- CaZn2Al2 [I4/mmm]: rev-vdW-DF2 calculated band gap 0.00 eV
- Cs2SnBr4I2 [I4/mmm], (100) surface, 7.9 Å film: PBEsol calculated band gap 1.21 eV [measured: Cs2SnBr4I2 (alloy, Fm-3m): band gap = 1.63 eV (film, from diffuse reflectance spectra)]
- cubic V3Co [Pm-3n], As on the vanadium site (As(V)), 1 in every 24 substituted: PBEsol average DOS within approximately ±0.4 eV of the Fermi level 1.018 states/eV per atom
- 2H-SnS2, N on the S site (N(S)), 1 in every 18 substituted: SevenNet-0+D3(BJ) (machine-learned potential) substitutional energy 2.44 eV
- rhombohedral Pt3Cu5 [R-3m], neutral vacant Pt site (Va(Pt)), calculated in a cell of 32 atoms: HSE06 average DOS within approximately ±0.4 eV of the Fermi level 0.360 states/eV per atom
- LaTlI, Sr substituting for La in a sheet, 1 in 8: PBEsol (remark: doubtful: the moment doesn't fit the electron count, so bands are partly filled on this k-mesh) net spin magnetic moment per cell 0.552 μB, largest single-site spin moment (m_max) 0.031 μB
- Ba3InSe4Cl [I4/mcm], Sn substituting for In, 1 in 4: DSH calculated maximum gap around the Fermi energy 1.822 eV, calculated energy gap between occupied and unoccupied states 1.271 eV, net spin magnetic moment per cell 1 μB, largest single-site spin moment (m_max) 0.218 μB
- cubic RhPdNiAl [F-43m], Zn on the Ni site (Zn(Ni)), 1 in every 8 substituted: AM05 (remark: doubtful) net spin magnetic moment per cell 5.195 μB
- monoclinic ZrW2MoS8 [Cm], neutral Li interstitial (Li(i)), calculated in a cell of 24 atoms: rVV10 (remark: doubtful: the cells may differ in a second way, such as a distortion that only some of them made, so their differences needn't come from the stated change) average DOS within approximately ±0.4 eV of the Fermi level 0.252 states/eV per atom
- Zr10Ga3Bi3 [P-62m], neutral Bi-on-Zr antisite (next to 3 Bi, 2 Ga and 10 Zr), 32-atom cell: r²SCAN average DOS within approximately ±0.4 eV of the Fermi level 0.636 states/eV per atom
- tetragonal CsMg2Zn2As3 [P-4m2], neutral vacant Mg site (Va(Mg)), 32-atom supercell, referenced to the pure elements: MACE-MPA-0+D3(BJ) (machine-learned potential) formation enthalpy 1.79 eV
- monoclinic Sc6P3As2Sb [C2/m]: vdW-DF2 average DOS within approximately ±0.4 eV of the Fermi level 0.166 states/eV per atom
- cubic ScNbRuRh [F-43m], (110)-oriented surface, 8.9 Å thick film: PBEsol surface energy γ 1.92 J/m²
- tetragonal IrNiSn4 [P4/mmm], (101)-oriented surface, 10.9 Å thick film: HSE06 (remark: doubtful: it includes the strain energy of another functional's geometry) surface energy γ 0.76 J/m²
- CrVMoO7 [P-1], Ti substituting for Cr, 1 in 4: HSE06 calculated maximum gap around the Fermi energy 1.994 eV, calculated energy gap between occupied and unoccupied states 1.994 eV, net spin magnetic moment per cell 10 μB, largest single-site spin moment (m_max) 2.561 μB
- RuPt8 [I4/mmm]: r²SCAN a-axis length 8.346 Å, c-axis lattice parameter 3.900 Å